C20H14Cl6Hg3N4 (P-1): theory against experiment

Volume
- calculated, r2SCAN+rVV10: 13.25 Å³/atom
- lab: 13.84 Å³/atom (293 K, diffraction)